DFT results

BaMn2Al2 [I4/mmm], on the lattice of BaMn2Sn2
functional: r2SCAN-L
computed bandgap: 0.00 eV

As3BiRu2 [No. 6]
functional: LDA
volume: 18.3 Å^3/atom

Cu3Nb [No. 221]
functional: LDA
remark: doubtful
total magnetic moment per atom: 0.00 μB per atom

Li2MnSe4Sn [No. 82], +3% biaxial strain in the (110) plane
functional: r2SCAN
remark: doubtful
electron effective mass m*: 0.55 m0

monoclinic tetrathiafulvalene (C6H4S4), at 2 GPa
functional: rVV10
minimum optical phonon frequency ω_min at the Γ point (imaginary modes negative): 52.13 1/cm

Al4SiC4 [P63mc], at 4.5 GPa
functional: r2SCAN-L
harmonic average of the effective mass of holes over crystal directions: 1.131 m0

ZnHg2SSe2 [P3m1], at 3 GPa
functional: HSE12s
computed bandgap: 0.00 eV

C6H6Cl6FeO9Ru2 [No. 2], at 0.5 GPa
functional: optB88-vdW
total magnetic moment per atom: 0.13 μB per atom

Co2Fe5Mn [No. 139]
functional: MEAM (force field)
volume: 11.7 Å^3/atom

Ge2Pd3SiTi3 [No. 44]
functional: HSE06
computed bandgap: 1.03 eV

BiNb2S6 [No. 12], -1.5% biaxial strain in the (001) plane
functional: r2SCAN-L
electronic density of states near the Fermi level (within about 0.2 eV): 0.164 states/eV per atom

AuIn4P2 [No. 12], on the lattice of AuSn4P2
functional: r2SCAN
electronic density of states near the Fermi level (within about 0.2 eV): 0.359 states/eV per atom

C5HfNb2Si2 [No. 160]
functional: r2SCAN
ΔE_f: -0.07 eV/atom

BiCd2GaO6 [No. 146]
functional: rMGGAC
computed bandgap: 0.95 eV

CoIn6La [No. 123]
functional: r2SCAN
volume: 24.2 Å^3/atom

Mn7Ni [No. 229]
functional: PBEsol
total magnetic moment per atom: 0.39 μB per atom

CsTlAg2Br4 [I222]
functional: SOGGA
harmonic average of the effective mass of holes over crystal directions: 0.702 m0

AlCuZr [No. 74]
functional: EAM (force field)
bulk modulus B_0: 107 GPa

SO3 [P21/c]
functional: r2SCAN+D3(BJ)
unit-cell parameter a: 6.034 Å
cell parameter along the b axis: 4.036 Å
cell length c: 8.819 Å
density: 2.631 g/cm3
average nearest-neighbor distance: 1.458 Å
lattice parameter β (conventional cell): 109.7 °
measured: a = 6.2, b = 4.06, c = 9.31 Å (X-ray diffraction, on the paper's own axes), density = 2.42 g/cm³ (asbestos-like form)

AlBN2 [No. 115], -3% biaxial strain in the (110) plane
functional: PET-OMat-S (machine-learned potential)
volume: 7.8 Å^3/atom

Ag2HgS2Se2Sn [No. 8]
functional: TM
ΔE_f: -0.17 eV/atom

Be4CdS5 [No. 156]
functional: r2SCAN
electron effective mass m*: 0.98 m0

C4MgN8Sn3 [No. 166], on the lattice of MgZn3C4N8
functional: LAK
electronic density of states near the Fermi level (within about 0.4 eV): 0.054 states/eV per atom

strontium hafnium oxide [No. 63], +2% uniaxial strain along [100], other dimensions held
functional: HSE06
average nearest-neighbor distance: 2.042 Å
shortest O nearest-neighbour distance: 1.861 Å
distance from oxygen to the furthest atom in its first coordination sphere: 2.079 Å